Computed values

crystal & symmetry & system & experiment & method & remark & result \\
\hline
KAg$_{2}$CaTe$_{4}$ & I4mm, no. 107 & - & - & r²SCAN & - & net magnetic moment 0.00 μB per atom \\
tetragonal Ruddlesden-Popper Sr$_{3}$Hf$_{2}$O$_{7}$ & I4/mmm, no. 139 & - & - & HSE & - & volume 14.7 Å³ per atom \\
Ba$_{4}$MgO$_{5}$ & P4/nmm, no. 129 & - & - & r²SCAN & - & shear modulus 35 GPa; Young's modulus 92 GPa \\
HgCdO2 & R-3m & - & HgCdO2 (C2/m): volume = 15.04 Å³/atom (diffraction) & r²SCAN & - & volume 16.4 Å³ per atom \\
thallium tantalum selenide (Tl$_{3}$TaSe$_{4}$) & I$\bar{4}$3m, no. 217 & - & - & r2SCAN with spin-orbit coupling & - & Rashba coefficient of the conduction edge in r2SCAN 0.00 eV Å; valley splitting of the valence edge in r2SCAN 0.000 meV \\
MnO(OH) & Cc & - & - & r2SCAN+U+rVV10 & - & net magnetic moment 0.00 μB per atom \\
CsLiIn & I-42m & - & - & r2SCAN with spin-orbit coupling & - & spin splitting at the valence edge in r2SCAN 3 meV; Rashba coefficient of the valence edge in r2SCAN 0.20 eV Å; share of the valence edge's spins on one axis in r2SCAN 50 %; overall share of the valence edge's spins on one axis in r2SCAN 50 %; spin splitting at the conduction edge in r2SCAN 5 meV \\
IrTe$_{6}$Br$_{3}$ & R$\bar{3}$c, no. 167 & gap: HSE06, wavelength: 589, thickness: 500 & - & PBE with spin-orbit coupling, by independent particles and with the shift to HSE06's gap, where absorption reaches 1 per μm & by direct transitions alone, 0.28 eV above the indirect gap & photon energy at which absorption reaches 1 per μm with spin-orbit coupling 1.66 eV \\
Ca$_2$CrO$_6$Ru & P2$_1$/c & - & - & r²SCAN & - & net magnetic moment 0.00 μB per atom \\
C14 ZrOs$_{2}$ & - & - & - & GGA-PBE & - & shear modulus 93.4 GPa; Young's modulus 251 GPa \\
RbPt$_{2}$CdIn & I$\bar{4}$m2, no. 119 & - & - & r²SCAN & - & calculated band gap 0.00 eV \\
FeTiCl$_{4}$ & C2/m, no. 12 & - & - & r2SCAN+U+rVV10 & - & calculated least direct gap 1.32 eV \\